DFT-HSE06 run on Sc5Pd4Zn (P4/mmm), (110) surface, 9.2 Å film (remark: doubtful: it includes the strain energy of another functional's geometry) finished: γ_surf = 1.24 J m-2
DFT-HSE06 run on NbSe6Te2W3 (P3m1) finished: mean density of states in a window of roughly ±0.4 eV centred on EF = 0.195 states/eV per atom
DFT (LDA) run on V2MoFe intermetallic (P4/mmm), iron-site copper (Cu(Fe)), substituted fraction x = 1/8 finished: mean density of states in a window of roughly ±0.4 eV centred on EF = 0.907 states/eV per atom
DFT-r2SCAN run on double perovskite CaF6He2Zr (remark: doubtful) finished: electron effective mass m* = 3.14 m_e
N12 run on Pt2Pd5 (C2/m), neutral Pt vacancy, 28-atom cell, Pd-rich (remark: doubtful: it includes the strain energy of another functional's geometry) finished: ΔEf = 1.57 eV
rVV10 run on Pb4SnS5 (lead tin sulfide) (C2/m), neutral copper interstitial defect (Cu(i)), 30-atom host supercell, chemical potentials taken from the elemental phases finished: ΔEf = 1.53 eV
DFT-HSE06 run on Ba4GeI2Te (P2/m), germanium-site antimony (Sb(Ge)), substituted fraction x = 1/4 finished: theoretical widest gap in the density of states around EF = 0.411 eV, theoretical HOMO-LUMO energy gap ΔEHL = 0.000 eV
HSE12s run on Co2GaGe (cobalt gallium germanide) (Fm-3m), (110)-oriented surface, film thickness 4.0 Å (remark: doubtful: it includes the strain energy of another functional's geometry) finished: γ_surf = 0.17 J m-2
DFT-r2SCAN run on hexagonal zinc sulfide, zinc-site zirconium (Zr(Zn)), substituted fraction x = 1/18 finished: net spin magnetisation per cell = 2 Bohr magnetons, largest atomic spin magnetic moment = 1.024 Bohr magnetons
DFT-HSE06 run on AsIn5Sb4(100) surface (I-4), film thickness 10.2 Å (remark: doubtful: the cells may differ in a second way, such as a distortion that only some of them made, so their differences needn't come from the stated change) finished: theoretical smallest direct gap = 1.373 eV
r2SCAN+D3(BJ) run on GeSeTe (Pmm2), sheet, 5 layers (remark: doubtful) finished: workfunction = 4.61 eV
vdW-DF2 run on Mg3ZnO4 (magnesium zinc oxide) (Imm2), neutral copper interstitial defect (Cu(i)), 32-atom host supercell, chemical potentials taken from the elemental phases (remark: doubtful: it includes the strain energy of another functional's geometry) finished: ΔEf = 6.08 eV
DFT-HSE06 run on Ba2Lu2O5 (barium lutetium oxide) (Ima2), oxygen-site nitrogen (N(O)) (site 1 of 3), substituted fraction x = 1/20 finished: a-axis length = 16.59 Å, unit-cell parameter b = 6.320 Å, length of lattice vector c = 6.153 Å, mean dopant–neighbour distance over the 2 closest atoms = 2.217 Å, volume change per atom = 0.331 %
DFT-HSE06 run on Hf2Ta2GaSi (hafnium tantalum gallium silicide) (C2) finished: mean density of states in a window of roughly ±0.4 eV centred on EF = 0.382 states/eV per atom, formation energy referenced to the Ima2 phases of HfTaGa and HfTaSi = -1.790 meV/atom
SOGGA11 run on In7GaP8 (indium gallium phosphide) (Fmm2), neutral antisite phosphorus on the indium sublattice (P(In)) (site 2 of 3), 32-atom simulation cell finished: theoretical HOMO-LUMO energy gap ΔEHL = 0.000 eV
DFT-r2SCAN run on CaMgGe (calcium magnesium germanide) (P31m), neutral missing germanium atom (v(Ge)) (next to 3 Ca and 6 Mg), 27-atom host supercell, chemical potentials taken from the elemental phases finished: ΔEf = 2.94 eV
DFT-r2SCAN run on hexagonal magnesium diboride(10-11) surface, film thickness 8.5 Å finished: γ_surf = 1.94 J m-2
DFT-r2SCAN run on Hf3CoSi3 (C2/m), Al substituting for Si (next to 3 Co, 5 Hf and 1 Si), 1 in 18 finished: mean density of states in a window of roughly ±0.4 eV centred on EF = 0.479 states/eV per atom
DFT-r2SCAN run on Ti3Ge (titanium germanide) (Cmcm), (110)-oriented surface, film thickness 10.0 Å finished: theoretical Eg = 0.00 eV
DFT-HSE06 run on perovskite YTiO3 (Pnma) finished: theoretical widest gap in the density of states around EF = 2.875 eV, theoretical HOMO-LUMO energy gap ΔEHL = 2.093 eV, largest atomic spin magnetic moment = 0.844 Bohr magnetons; vs experimental value: band gap 1.0 eV (Mott gap, approximate), ordered moment 0.753 μB (for Ti, 2 K, neutron powder diffraction)
DFT-HSE06 run on ScHf2ZrN4 (scandium hafnium zirconium nitride) (P2/m), neutral missing nitrogen atom (v(N)) (next to 3 Hf, 1 Sc and 2 Zr), 32-atom simulation cell finished: mean density of states in a window of roughly ±0.4 eV centred on EF = 0.229 states/eV per atom
DFT-PBEsol run on Rh3Cu2Ag2 (Cmcm) finished: E_form = 0.16 eV per atom
r2SCAN+rVV10 run on InSbSeTe2 (R-3m), sheet, layer number N = 1 (remark: doubtful) finished: ionization energy = 5.59 eV
MS-PBEl run on Ba2RhIr3Sn4 intermetallic (P-4m2), neutral missing barium atom (v(Ba)), 30-atom host supercell, chemical potentials taken from the elemental phases (remark: doubtful: it includes the strain energy of another functional's geometry) finished: ΔEf = 3.53 eV